Crystal  Symmetry  System  Functional  Theoretical band gap [eV]  expt.
(11-20) LiNbO3-type LiO₃Ta surface  -  10.4 Å slab  vdW-DF  3.42  bulk LiO3Ta (R3c): band gap 4.7 eV
(010) GeSe₂ surface  Fdd2  15.5 Å slab  PBE0@PBE  3.02  bulk GeSe2 (P21/c): band gap 2.74 eV (at an unstated temperature)